Relaxed structures from a DFT study of interstitial Ar in WO3 (P21/c)

They can include metastable forms and reference structures, such as a clean host or a free molecule. Learned potentials proposed many of the starting structures, and made any amorphous part.

A periodic cell (ArO48W16, charge +1, atomic moments summing to 0.9 μB), relaxed in r2SCAN with forces of up to 0.67 eV/Å left:
65
Lattice="0 -10.3897 0 10.5708 0 0.0118 5.0934 -5.1948 7.7434" pbc="T T T"
O 3.989 -6.802 0.018
O 9.218 -6.827 0.01
Ar 9.256 -4.007 0.038
O 3.947 -1.609 0.042
O 9.29 -1.399 0.022
W 6.552 -9.189 1.627
O 2.337 -10.589 1.736
O 7.655 -10.607 1.656
O 4.972 -10.134 1.664
O 10.255 -10.129 1.739
W 1.099 -9.016 1.663
O 2.436 -5.423 1.676
O 4.981 -4.981 1.746
W 1.424 -3.927 1.701
W 6.368 -3.829 1.702
O 7.669 -5.396 1.777
O 10.373 -5.027 1.829
W 3.798 -11.581 2.14
O 8.093 -8.064 2.147
O 2.806 -8.043 2.092
O 10.747 -7.498 2.104
O 8.048 -2.776 2.124
O 10.751 -2.384 2.136
O 5.455 -2.314 2.104
W 9.215 -11.788 2.186
O 5.514 -7.566 2.157
W 3.944 -6.642 2.174
W 9.024 -6.522 2.192
O 2.853 -2.816 2.163
O 6.487 -9.416 3.787
O 11.753 -9.327 3.784
O 6.545 -4.181 3.799
O 11.781 -4.226 3.79
O 3.87 -11.391 3.875
O 9.1 -11.388 3.89
O 9.098 -6.253 3.922
O 3.817 -6.25 3.884
O 10.171 -13.183 5.513
O 12.84 -12.805 5.546
W 11.743 -9.255 5.539
W 6.315 -9.15 5.513
O 4.945 -7.977 5.549
W 11.573 -3.934 5.527
O 4.928 -13.254 5.572
O 7.524 -12.75 5.612
O 10.22 -8.014 5.609
O 7.557 -7.585 5.611
W 6.527 -4.074 5.557
O 12.868 -7.609 5.694
O 13.229 -10.265 5.834
O 5.342 -10.643 5.934
O 10.604 -10.628 5.914
O 5.383 -5.447 5.886
W 14.371 -11.911 5.994
W 8.937 -11.673 6.037
O 7.984 -10.127 6.041
W 9.065 -6.67 6.031
W 14.24 -6.439 6.023
O 10.634 -5.432 5.96
O 8.057 -4.954 5.999
O 13.267 -4.923 5.974
O 6.351 -14.029 7.659
O 11.654 -13.989 7.655
O 11.601 -8.876 7.693
O 6.458 -8.818 7.719

A periodic cell (ArO48W16, charge +1, net moment 1 μB), relaxed in HSE06:
65
Lattice="0 -10.3897 0 10.5708 0 0.0118 5.0934 -5.1948 7.7434" pbc="T T T"
O 3.968 -6.575 0.038
O 4.012 -1.608 0.039
O 9.254 -6.747 0.077
O 9.256 -1.544 0.062
W 6.588 -9.221 1.716
W 11.659 -9.035 1.715
W 1.264 -4.009 1.678
W 6.397 -3.84 1.679
O 7.785 -10.556 1.782
O 2.431 -10.51 1.809
O 10.333 -10.227 1.803
O 2.457 -5.339 1.779
O 7.704 -5.314 1.809
O 5.049 -5.014 1.757
O 10.339 -5.022 1.775
O 5.132 -10.282 1.87
O 2.712 -7.923 2.141
O 5.413 -7.629 2.103
O 8.039 -2.79 2.144
O 5.405 -2.393 2.132
O 10.744 -2.415 2.147
W 9.221 -11.837 2.228
W 3.763 -11.674 2.237
O 8.025 -7.948 2.172
O 10.673 -7.578 2.164
W 3.933 -6.603 2.225
W 9.047 -6.459 2.229
O 2.747 -2.765 2.153
O 6.445 -4.127 3.841
O 9.157 -11.479 3.936
O 11.816 -9.351 3.858
O 6.483 -9.305 3.865
O 3.9 -6.257 3.934
O 11.786 -4.131 3.864
O 3.817 -11.425 3.957
O 9.121 -6.235 3.954
W 6.39 -3.79 5.538
O 4.846 -13.205 5.587
O 10.218 -13.157 5.618
W 11.872 -9.078 5.567
W 6.415 -8.97 5.569
O 10.196 -8.097 5.616
O 4.89 -8.003 5.644
O 7.58 -7.583 5.628
O 12.869 -7.594 5.615
W 11.72 -3.781 5.565
O 7.58 -12.854 5.658
O 12.867 -12.788 5.669
O 7.919 -10.213 5.943
O 5.323 -10.599 6.023
O 10.641 -10.576 5.992
O 13.247 -10.213 6.041
O 5.318 -5.383 6.003
O 10.592 -5.426 5.964
O 7.821 -5.155 5.956
O 13.206 -5.029 6.02
W 14.446 -11.655 6.114
W 9.133 -11.536 6.058
W 9.258 -6.628 6.057
W 14.387 -6.386 6.1
Ar 8.94 -14.361 7.658
O 11.705 -14.105 7.737
O 6.243 -14.015 7.714
O 6.404 -8.87 7.704
O 11.648 -8.813 7.698

A periodic cell (ArO48W16), relaxed in HSE06 with forces of up to 0.20 eV/Å left:
65
Lattice="0 -10.3897 0 10.5708 0 0.0118 5.0934 -5.1948 7.7434" pbc="T T T"
O 6.626 -8.883 0.009
O 3.942 -1.545 0.034
O 9.225 -6.748 0.075
O 3.946 -6.541 0.058
O 9.242 -1.562 0.073
W 6.584 -9.209 1.727
W 11.681 -9.067 1.722
O 10.317 -5.001 1.75
W 1.246 -3.994 1.678
W 6.414 -3.871 1.685
O 7.782 -10.552 1.772
O 10.326 -10.227 1.785
O 2.43 -5.332 1.782
O 7.693 -5.327 1.818
O 5.032 -5.002 1.763
O 2.442 -10.503 1.855
O 5.142 -10.284 1.881
O 5.407 -7.611 2.127
O 10.683 -7.573 2.107
O 2.75 -2.768 2.142
O 5.409 -2.386 2.071
W 9.21 -11.828 2.228
W 3.794 -11.697 2.229
O 8.027 -7.956 2.187
O 2.701 -7.906 2.178
W 3.919 -6.591 2.237
W 9.076 -6.482 2.201
O 8.041 -2.792 2.153
O 10.745 -2.399 2.163
O 6.425 -4.085 3.819
O 9.142 -11.46 3.93
O 6.467 -9.319 3.854
O 11.764 -9.33 3.852
O 9.183 -6.257 3.918
O 3.885 -6.221 3.938
O 11.763 -4.135 3.857
O 3.865 -11.484 3.952
W 6.554 -3.913 5.541
O 10.231 -13.133 5.625
O 12.887 -12.816 5.646
W 11.874 -9.1 5.573
W 6.39 -8.971 5.56
O 4.874 -7.986 5.621
O 7.586 -7.641 5.622
O 12.868 -7.603 5.615
W 11.707 -3.78 5.56
O 4.919 -13.215 5.682
O 7.611 -12.848 5.657
O 10.201 -8.039 5.667
O 7.837 -5.162 5.808
O 5.306 -10.579 6.036
O 10.596 -10.56 5.983
O 13.223 -10.252 5.969
O 7.884 -10.221 5.953
O 5.27 -5.365 6.027
O 10.577 -5.387 5.981
O 13.169 -5.04 6.04
W 14.503 -11.742 6.095
W 9.092 -11.534 6.073
W 9.218 -6.568 6.05
W 14.369 -6.381 6.109
Ar 8.998 -14.294 7.744
O 6.316 -14.076 7.725
O 11.678 -8.854 7.702
O 6.389 -8.845 7.707

A periodic cell (ArO48W16, charge -2, net moment 2 μB), relaxed in HSE06 with forces of up to 0.21 eV/Å left:
65
Lattice="0 -10.3897 0 10.5708 0 0.0118 5.0934 -5.1948 7.7434" pbc="T T T"
O 3.981 -6.552 0.04
O 3.975 -1.559 0.023
O 9.258 -6.784 0.07
O 9.271 -1.583 0.062
W 1.217 -9.113 1.697
W 6.637 -9.098 1.721
W 1.316 -3.892 1.67
W 6.521 -3.916 1.671
O 2.467 -10.532 1.814
O 7.786 -10.546 1.757
O 10.375 -10.29 1.793
O 2.461 -5.328 1.758
O 7.743 -5.341 1.759
O 5.096 -5.074 1.78
O 10.389 -5.058 1.754
O 5.181 -10.326 1.882
O 2.681 -7.906 2.135
O 5.357 -7.677 2.11
O 10.647 -7.673 2.14
O 7.999 -2.766 2.128
O 2.728 -2.742 2.105
O 5.359 -2.493 2.106
O 10.669 -2.483 2.149
W 9.194 -11.751 2.209
W 3.929 -11.669 2.222
O 8.013 -7.93 2.166
W 3.906 -6.527 2.214
W 9.216 -6.454 2.189
O 6.493 -9.356 3.831
O 11.805 -9.364 3.836
O 11.797 -4.167 3.832
O 6.471 -4.135 3.809
O 3.867 -11.47 3.945
O 9.138 -11.458 3.923
O 3.868 -6.228 3.926
O 9.184 -6.241 3.91
W 6.404 -9.104 5.549
W 6.478 -3.925 5.532
W 11.713 -3.915 5.548
O 5.002 -13.137 5.632
O 10.312 -13.1 5.62
O 12.943 -12.873 5.645
W 11.794 -9.115 5.556
O 10.296 -7.957 5.611
O 4.978 -7.933 5.601
O 7.652 -7.708 5.619
O 12.94 -7.655 5.622
O 7.662 -12.884 5.661
O 7.847 -5.166 5.846
O 10.572 -10.524 5.946
O 7.886 -10.263 5.942
O 10.562 -5.358 5.942
W 9.096 -11.635 6.047
O 5.267 -10.546 6.001
O 13.207 -10.273 6.01
W 9.105 -6.578 6.032
O 5.257 -5.339 5.985
O 13.184 -5.071 6.022
W 14.387 -11.749 6.087
W 14.374 -6.476 6.088
Ar 9.04 -14.304 7.744
O 6.322 -14.092 7.712
O 11.75 -14.067 7.735
O 11.67 -8.858 7.689
O 6.398 -8.837 7.687

A periodic cell (ArO48W16, charge -2), relaxed in HSE06 with forces of up to 0.15 eV/Å left:
65
Lattice="0 -10.3897 0 10.5708 0 0.0118 5.0934 -5.1948 7.7434" pbc="T T T"
O 3.982 -6.552 0.039
O 3.975 -1.565 0.021
O 9.26 -6.795 0.07
O 9.269 -1.581 0.061
W 1.213 -9.108 1.696
W 6.634 -9.089 1.721
O 7.751 -5.336 1.749
W 1.316 -3.885 1.67
W 6.516 -3.91 1.669
O 2.472 -10.529 1.811
O 7.789 -10.539 1.757
O 10.377 -10.292 1.797
O 2.469 -5.323 1.758
O 5.099 -5.077 1.784
O 10.393 -5.063 1.753
O 5.184 -10.33 1.885
O 2.677 -7.903 2.131
O 5.352 -7.68 2.107
O 10.644 -7.677 2.141
O 7.994 -2.762 2.124
O 2.724 -2.737 2.109
O 5.356 -2.497 2.104
O 10.663 -2.487 2.14
W 3.928 -11.663 2.225
W 9.19 -11.745 2.21
O 8.009 -7.926 2.17
W 3.902 -6.521 2.216
W 9.214 -6.447 2.19
O 6.489 -9.359 3.832
O 11.816 -9.367 3.835
O 11.795 -4.165 3.832
O 6.478 -4.138 3.807
O 3.867 -11.464 3.948
O 9.136 -11.462 3.927
O 3.863 -6.232 3.929
O 9.18 -6.233 3.912
W 6.484 -3.93 5.528
W 11.712 -3.916 5.548
O 5.004 -13.14 5.631
O 10.312 -13.101 5.627
O 12.943 -12.874 5.642
W 6.403 -9.106 5.55
W 11.801 -9.119 5.555
O 10.296 -7.96 5.608
O 4.977 -7.934 5.609
O 7.654 -7.709 5.613
O 12.94 -7.656 5.622
O 7.666 -12.887 5.661
O 7.842 -5.173 5.849
O 10.574 -10.526 5.942
O 7.883 -10.264 5.948
O 10.562 -5.36 5.942
W 9.098 -11.634 6.048
O 5.267 -10.548 6.003
O 13.206 -10.276 6.019
W 9.109 -6.585 6.031
O 5.257 -5.34 5.979
O 13.179 -5.07 6.025
W 14.391 -11.758 6.086
W 14.376 -6.474 6.087
Ar 9.04 -14.308 7.745
O 6.32 -14.089 7.709
O 11.752 -14.061 7.735
O 11.665 -8.854 7.686
O 6.401 -8.833 7.686

A periodic cell (ArO48W16, charge +1, net moment 1 μB), relaxed in DD-RSH-CAM with forces of up to 0.19 eV/Å left:
65
Lattice="0 -10.3897 0 10.5708 0 0.0118 5.0934 -5.1948 7.7434" pbc="T T T"
O 3.961 -6.519 0.024
O 4.012 -1.547 0.032
O 9.249 -6.668 0.07
O 9.26 -1.464 0.051
W 6.586 -9.222 1.717
W 11.666 -9.046 1.711
W 1.268 -4.013 1.681
W 6.401 -3.853 1.675
O 7.833 -10.494 1.843
O 10.387 -10.271 1.847
O 2.507 -5.282 1.837
O 5.104 -5.066 1.799
O 10.392 -5.069 1.823
O 2.48 -10.46 1.863
O 5.177 -10.321 1.902
O 7.759 -5.256 1.872
O 2.668 -7.871 2.093
O 7.975 -7.89 2.117
O 5.364 -7.671 2.058
O 10.626 -7.625 2.105
O 2.702 -2.708 2.099
O 7.993 -2.729 2.082
O 10.693 -2.461 2.094
O 5.359 -2.439 2.069
W 9.217 -11.835 2.223
W 3.768 -11.674 2.234
W 3.927 -6.609 2.219
W 9.053 -6.462 2.231
O 6.431 -4.044 3.845
O 9.161 -11.558 3.928
O 3.828 -11.5 3.946
O 11.805 -9.273 3.863
O 6.473 -9.231 3.874
O 3.904 -6.332 3.925
O 9.133 -6.314 3.948
O 11.777 -4.06 3.874
W 6.384 -3.781 5.539
O 4.883 -13.165 5.647
W 11.868 -9.076 5.567
W 6.419 -8.971 5.575
W 11.722 -3.781 5.572
O 10.259 -13.123 5.672
O 7.615 -12.906 5.699
O 12.908 -12.841 5.719
O 10.239 -8.055 5.677
O 4.936 -7.965 5.697
O 7.616 -7.622 5.683
O 12.914 -7.646 5.673
O 10.583 -10.534 5.94
O 7.868 -10.271 5.888
O 5.287 -5.351 5.95
O 10.541 -5.382 5.926
O 7.787 -5.185 5.914
O 5.268 -10.553 5.979
O 13.187 -10.272 5.978
O 13.169 -5.079 5.961
W 14.438 -11.648 6.113
W 9.126 -11.539 6.055
W 9.258 -6.621 6.064
W 14.388 -6.382 6.093
Ar 8.961 -14.34 7.689
O 11.716 -14.174 7.745
O 6.249 -14.087 7.721
O 6.408 -8.945 7.712
O 11.652 -8.896 7.703

A periodic cell (ArO48W16), relaxed in DD-RSH-CAM with forces of up to 0.20 eV/Å left:
65
Lattice="0 -10.3897 0 10.5708 0 0.0118 5.0934 -5.1948 7.7434" pbc="T T T"
Ar 3.909 -9.093 0.005
O 6.633 -8.956 0.014
O 3.941 -6.489 0.045
O 3.947 -1.486 0.026
O 9.226 -6.668 0.066
O 9.241 -1.47 0.067
W 6.582 -9.212 1.725
W 11.685 -9.071 1.723
W 1.254 -4.002 1.679
W 6.417 -3.876 1.684
O 7.828 -10.491 1.843
O 10.382 -10.271 1.841
O 2.49 -5.275 1.84
O 5.093 -5.055 1.813
O 10.377 -5.054 1.802
O 2.492 -10.453 1.91
O 5.184 -10.325 1.905
O 7.754 -5.266 1.876
O 5.362 -2.436 2.018
O 2.661 -7.859 2.122
O 7.976 -7.897 2.124
O 5.362 -7.654 2.077
O 10.634 -7.62 2.055
O 2.701 -2.709 2.087
O 7.993 -2.731 2.089
O 10.693 -2.448 2.101
W 9.208 -11.827 2.222
W 3.792 -11.694 2.223
W 3.917 -6.598 2.23
W 9.073 -6.481 2.204
O 6.433 -4.022 3.831
O 3.878 -11.559 3.938
O 9.152 -11.543 3.924
O 11.758 -9.252 3.861
O 6.455 -9.237 3.858
O 3.886 -6.305 3.931
O 9.179 -6.332 3.915
O 11.756 -4.061 3.861
W 6.558 -3.913 5.545
W 11.871 -9.101 5.575
W 6.394 -8.968 5.563
W 11.706 -3.779 5.563
O 4.969 -13.168 5.744
O 10.274 -13.093 5.679
O 7.647 -12.891 5.698
O 12.932 -12.872 5.695
O 10.251 -7.986 5.721
O 4.927 -7.939 5.685
O 7.628 -7.691 5.678
O 12.917 -7.663 5.681
O 7.799 -5.194 5.788
O 10.533 -10.506 5.938
O 7.83 -10.281 5.896
O 13.162 -10.314 5.909
O 10.529 -5.343 5.936
O 5.245 -10.53 5.978
O 5.221 -5.318 5.971
O 13.122 -5.093 5.973
W 14.498 -11.737 6.096
W 9.083 -11.534 6.07
W 9.214 -6.557 6.054
W 14.365 -6.374 6.105
O 6.319 -14.147 7.738
O 6.391 -8.929 7.713
O 11.677 -8.937 7.711

A periodic cell (ArO48W16, charge -2, net moment 2 μB), relaxed in DD-RSH-CAM with forces of up to 0.18 eV/Å left:
65
Lattice="0 -10.3897 0 10.5708 0 0.0118 5.0934 -5.1948 7.7434" pbc="T T T"
O 3.976 -6.489 0.027
O 3.977 -1.499 0.014
O 9.262 -6.69 0.062
O 9.269 -1.444 0.059
W 1.21 -9.104 1.7
W 6.627 -9.081 1.716
W 1.319 -3.882 1.673
W 6.512 -3.909 1.671
O 2.534 -5.261 1.842
O 7.811 -5.267 1.823
O 10.462 -5.13 1.826
O 2.522 -10.472 1.878
O 7.836 -10.47 1.865
O 5.223 -10.375 1.908
O 10.44 -10.349 1.871
O 5.163 -5.145 1.852
O 5.303 -7.735 2.046
O 2.663 -2.669 2.042
O 7.929 -2.688 2.034
O 5.292 -2.555 2.038
O 7.949 -7.858 2.09
O 2.622 -7.846 2.057
O 10.578 -7.736 2.079
O 10.596 -2.551 2.05
W 3.926 -11.652 2.213
W 9.188 -11.743 2.201
W 3.899 -6.527 2.208
W 9.211 -6.44 2.192
O 6.462 -9.253 3.837
O 11.813 -9.261 3.843
O 11.777 -4.061 3.835
O 6.488 -4.05 3.819
O 3.886 -11.556 3.93
O 9.159 -11.582 3.917
O 3.87 -6.349 3.92
O 9.176 -6.324 3.91
W 6.497 -3.932 5.535
W 6.404 -9.118 5.554
W 11.801 -9.123 5.561
W 11.707 -3.924 5.551
O 5.07 -13.08 5.705
O 10.373 -13.042 5.704
O 7.716 -12.935 5.708
O 13.004 -12.943 5.707
O 5.053 -7.865 5.701
O 10.364 -7.89 5.676
O 7.716 -7.768 5.678
O 13.009 -7.729 5.718
O 7.8 -5.208 5.825
O 5.197 -10.483 5.93
O 10.499 -10.459 5.874
O 7.826 -10.332 5.867
O 13.139 -10.349 5.938
O 5.198 -5.27 5.903
O 10.503 -5.298 5.883
O 13.126 -5.134 5.927
W 9.099 -11.645 6.047
W 9.102 -6.591 6.035
W 14.389 -11.767 6.085
W 14.382 -6.475 6.084
Ar 9.04 -14.303 7.746
O 6.318 -14.178 7.724
O 11.761 -14.161 7.738
O 11.652 -8.966 7.695
O 6.416 -8.949 7.695

A periodic cell (ArO48W16, charge -2), relaxed in DD-RSH-CAM with forces of up to 0.20 eV/Å left:
65
Lattice="0 -10.3897 0 10.5708 0 0.0118 5.0934 -5.1948 7.7434" pbc="T T T"
O 3.975 -6.492 0.026
O 3.977 -1.505 0.013
O 9.261 -6.7 0.061
O 9.268 -1.45 0.057
W 1.21 -9.104 1.7
W 6.624 -9.08 1.716
W 1.318 -3.881 1.672
W 6.511 -3.909 1.67
O 2.534 -5.26 1.842
O 7.813 -5.267 1.822
O 5.164 -5.148 1.848
O 10.463 -5.135 1.82
O 2.523 -10.472 1.879
O 7.836 -10.468 1.865
O 5.223 -10.379 1.903
O 10.44 -10.352 1.866
O 2.66 -2.668 2.044
O 7.926 -2.687 2.036
O 5.289 -2.559 2.043
O 7.946 -7.857 2.093
O 2.62 -7.846 2.059
O 5.299 -7.739 2.051
O 10.576 -7.741 2.084
O 10.592 -2.555 2.052
W 3.925 -11.652 2.215
W 9.185 -11.742 2.202
W 3.897 -6.525 2.21
W 9.21 -6.44 2.192
O 6.46 -9.257 3.838
O 11.813 -9.265 3.844
O 6.488 -4.054 3.82
O 11.776 -4.063 3.836
O 3.889 -11.555 3.932
O 9.159 -11.58 3.918
O 3.869 -6.345 3.922
O 9.177 -6.323 3.91
W 6.501 -3.93 5.535
W 11.706 -3.921 5.55
W 6.402 -9.115 5.554
W 11.807 -9.121 5.561
O 5.072 -13.08 5.702
O 10.372 -13.043 5.699
O 7.716 -12.934 5.705
O 13.004 -12.941 5.703
O 5.053 -7.864 5.694
O 10.365 -7.892 5.674
O 7.715 -7.767 5.674
O 13.007 -7.727 5.713
O 7.803 -5.208 5.827
O 5.2 -10.482 5.937
O 10.503 -10.46 5.88
O 7.829 -10.329 5.866
O 13.142 -10.346 5.942
O 5.201 -5.27 5.909
O 10.504 -5.299 5.888
O 13.128 -5.131 5.928
W 9.1 -11.639 6.047
W 9.104 -6.592 6.034
W 14.391 -11.769 6.085
W 14.383 -6.469 6.083
Ar 9.04 -14.303 7.746
O 6.319 -14.173 7.724
O 11.761 -14.154 7.738
O 11.651 -8.961 7.695
O 6.417 -8.943 7.694

A periodic cell (ArO48W16, charge -2, atomic moments summing to 1.9 μB), relaxed in r2SCAN with forces of up to 0.14 eV/Å left:
65
Lattice="0 -10.3897 0 10.5708 0 0.0118 5.0934 -5.1948 7.7434" pbc="T T T"
O 3.972 -1.622 0.032
O 9.259 -6.862 0.08
O 3.981 -6.566 0.052
O 9.263 -1.62 0.076
O 7.753 -10.572 1.732
W 1.21 -9.083 1.694
W 6.643 -9.066 1.726
O 2.43 -5.36 1.728
O 7.712 -5.373 1.697
O 10.352 -5.013 1.706
W 1.321 -3.862 1.675
W 6.514 -3.888 1.667
O 2.441 -10.564 1.766
O 10.337 -10.243 1.757
O 5.055 -5.028 1.751
O 5.165 -10.304 1.867
O 5.389 -7.643 2.131
W 9.19 -11.729 2.206
W 3.927 -11.639 2.228
O 8.052 -7.956 2.21
O 2.711 -7.933 2.167
O 10.687 -7.628 2.184
W 3.897 -6.499 2.215
W 9.212 -6.417 2.183
O 2.765 -2.776 2.162
O 8.034 -2.798 2.155
O 5.4 -2.457 2.159
O 10.709 -2.437 2.172
O 6.486 -9.417 3.826
O 11.832 -9.428 3.823
O 6.49 -4.205 3.791
O 11.781 -4.224 3.82
O 9.141 -11.406 3.935
O 3.864 -6.181 3.94
O 9.174 -6.168 3.916
O 3.858 -11.393 3.962
W 6.489 -3.955 5.525
O 4.961 -13.186 5.579
O 10.275 -13.135 5.597
O 7.638 -12.861 5.631
O 12.903 -12.842 5.606
W 6.394 -9.136 5.556
W 11.814 -9.142 5.555
O 4.933 -7.977 5.585
O 10.263 -8.004 5.55
O 7.621 -7.684 5.564
O 12.905 -7.622 5.59
W 11.702 -3.943 5.551
O 7.857 -5.166 5.866
W 9.1 -11.645 6.048
O 5.306 -10.596 6.05
O 10.618 -10.564 5.98
O 7.917 -10.221 5.982
W 9.102 -6.624 6.024
O 5.289 -5.377 6.013
O 10.591 -5.401 5.986
O 13.211 -5.036 6.05
W 14.384 -11.79 6.085
O 13.246 -10.241 6.066
W 14.373 -6.492 6.09
Ar 9.04 -14.307 7.745
O 6.321 -14.031 7.696
O 11.76 -14.015 7.728
O 6.416 -8.777 7.681
O 11.657 -8.792 7.674
